Computed values

Task: estimate the GGA-PBEsol result for a slab cut parallel to the (001) plane of TiC (~13 Å thick, outermost Ti replaced by Hf).
Answer: calculated band gap 0.00 eV

As measured, bulk Ga2O3 (β, C2/m) has an optical gap of 4.7 eV (single crystal, (100) face, UV transmission).
Q: What does GGA-PBE give for the (100) surface of β-Ga2O3 (C2/m) (11.9 Å film)?
A: The calculated band gap is 2.27 eV.

Q: What does HSE06@PBE give for the (010) facet of GeSiN₂O (Cc, monoclinic) (11.2-Å-thick slab)?
A: The calculated band gap is 3.89 eV.

In the lab, bulk ZrO2 (phase not stated) shows a band gap of 5.8 eV (indirect).
Q: What does GGA-PBE give for the (100) facet of ZrO₂ (Pca2₁, orthorhombic) (10.4-Å-thick slab)?
A: The calculated band gap is 3.64 eV.

Task: estimate the SCAN result for FeOCl-type TiNI.
Answer: calculated band gap 0.00 eV

Measurements on CdCr2S4 (Fd-3m) find an optical gap of 1.6 eV (spinel, 298 K).
Q: What does LDA give for spinel CdCr2S4 (Fd-3m) (remark: doubtful: the gap is so narrow that the bands may be crossed or inverted)?
A: The calculated band gap is 0.11 eV.

Task: estimate the HSE06 result for the (11-20) surface of B2AlP2As (P3m1) (7.0 Å film).
Answer: calculated band gap 1.51 eV

Measurements on MoTe2 (P63/mmc) find an optical gap of 1.07 eV (film, 2 layers, room-temperature photoluminescence).
Task: estimate the r²SCAN result for an atomically thin sheet of 2H-MoTe₂ (P6₃/mmc, hexagonal) (1 layer thick).
Answer: calculated band gap 1.22 eV

Q: What does HSE06 give for an atomically thin sheet of ZrSnS₄ (P2/m, monoclinic) (2-layer-thick film)?
A: The calculated band gap is 1.00 eV.

Q: What does WC give for the (100) facet of TaWGe₄ (Cmmm, orthorhombic) (9.4-Å-thick slab)?
A: The calculated band gap is 0.00 eV.

Task: estimate the HSE06@PBE result for InGaSSe (R3m, rhombohedral).
Answer: calculated band gap 1.33 eV

When bulk SiC (4H, P63mc) is measured, the band gap is 3.26 eV (below 5 K).
Q: What does r²SCAN give for the (101̄0) facet of 4H-SiC (P6₃mc, hexagonal) (hydrogen-terminated film, 10.7 Å thick)?
A: The calculated band gap is 2.96 eV.

Task: estimate the GGA-PBE result for CdCO₃ (Pnma, orthorhombic).
Answer: calculated band gap 2.55 eV

Q: What does HSE06@PBE give for the (11-20) surface of Al2AsSb (R3m) (8.5 Å film)?
A: The calculated band gap is 1.50 eV.

Q: What does GGA-PBEsol give for Ni₄Bi₃AsP₄ (P1, triclinic)?
A: The calculated band gap is 0.00 eV.

Q: What does WC give for PdPtAs₄ (P2₁/c, monoclinic)?
A: The calculated band gap is 0.00 eV.

Task: estimate the PBE0@PBE result for the (111) facet of Cs₂SnI₆ (Fm3̄m, cubic) (20.9-Å-thick slab).
Answer: calculated band gap 1.83 eV

Measurements on WS2 (monolayer, P63/mmc) find an optical gap of 1.97 eV (monolayer, photoluminescence).
Q: What does rev-vdW-DF2 give for an atomically thin sheet of WS₂ (P6₃/mmc, hexagonal) (1 layer thick)?
A: The calculated band gap is 1.92 eV.

Task: estimate the HSE06 result for an atomically thin sheet of MoSTe (P3̄m1, trigonal) (1 layer thick).
Answer: calculated band gap 1.69 eV

Q: What does r²SCAN give for In₂GaPAs₂ (P3m1, trigonal)?
A: The calculated band gap is 0.16 eV.

In the lab, bulk PbS (Fm-3m) shows a band gap of 0.4 eV (bulk).
Task: estimate the HSE06 result for the (001) facet of galena (PbS) (Fm3̄m, cubic) (12.0-Å-thick slab).
Answer: calculated band gap 1.95 eV

Q: What does GGA-PBEsol give for TaWN₂ (Imm2, orthorhombic)?
A: The calculated band gap is 0.00 eV.

Q: What does GGA-PBE give for Ni₆CuIn₅ (Pmm2, orthorhombic)?
A: The calculated band gap is 0.00 eV.

Measurements on PtS2 (1T layered, P-3m1) find a band gap of 1.03 eV (few layers, film, 3.8 nm, 77 K, STS).
Task: estimate the HSE06 result for an atomically thin sheet of PtS₂ (P3̄m1, trigonal) (2-layer-thick film).
Answer: calculated band gap 1.39 eV

Task: estimate the LDA result for the (112̄0) facet of Ca₂N (R3̄m, rhombohedral) (5.3-Å-thick slab).
Answer: calculated band gap 0.00 eV

Task: estimate the GGA-PBE result for ordered Ge₀.₅Si₀.₅O₂ (C2, monoclinic).
Answer: calculated band gap 3.96 eV

Task: estimate the HSE06 result for SnSiC2 (Cm).
Answer: calculated band gap 3.22 eV

Task: estimate the PBE0@PBE result for an atomically thin sheet of BiSbTe₃ (C2/m, monoclinic) (1 layer thick).
Answer: calculated band gap 1.78 eV

Task: estimate the WC result for a slab cut parallel to the (010) plane of YScInN₃ (about 7 Å thick, orientation given in the ordered crystal's axes, with gallium in place of the outermost yttrium).
Answer: calculated band gap 0.34 eV

Task: estimate the r²SCAN result for a slab cut parallel to the (001) plane of Ag₂CuAl₂ (film thickness ca. 9 Å, Miller indices {110} referred to the underlying tetragonal lattice).
Answer: calculated band gap 0.00 eV

Q: What does GGA-PBEsol give for the (010) facet of In₃Al₂NAs₄ (R3m, rhombohedral) (6.0-Å-thick slab)?
A: The calculated band gap is 0.43 eV.

Task: estimate the GGA-PBE result for MgSc₃In₃HfO₁₂ (C2, monoclinic).
Answer: calculated band gap 2.49 eV